chalcopyrite GaCuTe2, +3% axial strain in the [110] direction | HSE06 (remark: without LO-TO splitting) | ω_max(Γ) 208 cm⁻¹
Ca3CdO4 [Pmmm], -0.5% biaxial strain in the (001) plane | r2SCAN+D3(BJ)-ATM (remark: without LO-TO splitting) | ω_max(Γ) 472 cm⁻¹
tetragonal ordered K1.5Na0.5Te [P-4m2] | SevenNet-0 (machine-learned potential) (remark: without LO-TO splitting) | ω_max(Γ) 133 cm⁻¹
VMnIn2 [F-43m] | r²SCAN (remark: without LO-TO splitting) | ω_max(Γ) 171 cm⁻¹
trigonal Al2B2P3As [P3m1] | MACE-MPA-0 (machine-learned potential) (remark: without LO-TO splitting) | ω_max(Γ) 563 cm⁻¹
cubic La3CdO [Pm-3m], +1% axial strain in the [110] direction | HSE06 (remark: without LO-TO splitting) | ω_max(Γ) 338 cm⁻¹
SrAu2Ga [R-3m] | HSE06 (remark: without LO-TO splitting) | ω_max(Γ) 162 cm⁻¹
orthorhombic SiC [Imm2] | MEAM (force field) (remark: without LO-TO splitting) | ω_max(Γ) 1181 cm⁻¹; vs measured: SiC (3C (zinc blende), F-43m): highest zone-centre phonon = 797.5 cm⁻¹ (292 K, FTIR reflectance)